Measurements on NbC0.5 (alloy, orthorhombic) find a band gap of 0 eV (a metal, no gap). With DFT (r2SCAN), we obtain for alpha-niobium hemicarbide (Pnma) a computed band gap of 0.00 eV.

With DFT (r2SCAN), we obtain for Bi6NbO12 (R-3) a computed band gap of 0.00 eV.

With G0W0 with spin-orbit coupling, we obtain for MgGa2SnN4 (Pmn21) a computed band gap of 2.83 eV.

In experiments on SnS (orthorhombic, Pnma), the band gap is 1.1 eV (approximate). Calculations on beta-stannous sulfide (Cmcm) with hybrid DFT (HSE06) yield a computed band gap of 0.56 eV.

When La2MoO6 (I-42m) is measured, the band gap is 3.65 eV (powder, absorption edge from reflection spectrum). Calculations on La$_{2}$MoO$_{6}$ (I-42m) with hybrid DFT (HSE06) yield a computed band gap of 5.01 eV.

Calculations on RbErS2 (R-3m) with GW (G₀W₀@r²SCAN) (remark: 4f levels left out) yield a computed band gap of 4.09 eV.

With hybrid DFT (HSE06), we obtain for KBiTe$_{2}$ (R-3m) a computed band gap of 1.65 eV.

With GW (G₀W₀@HSE06), we obtain for BaPtO3 (P63mc) a computed band gap of 4.56 eV.

Experimentally, CdF2 (Fm-3m) has a band gap of 8.0 eV (approximate value). Calculations on fluorite cadmium difluoride (Fm-3m) with hybrid DFT (HSE06) yield a computed band gap of 5.21 eV.

Calculations on KSrP$_{3}$O$_{9}$ (P-1) with r²SCAN+rVV10 yield a computed band gap of 6.20 eV.

With hybrid DFT (HSE06), we obtain for AgZnInTe$_{3}$ (Cm) a computed band gap of 0.97 eV.

With hybrid DFT (HSE06), we obtain for Ge2Te3 (C2) a computed band gap of 1.52 eV.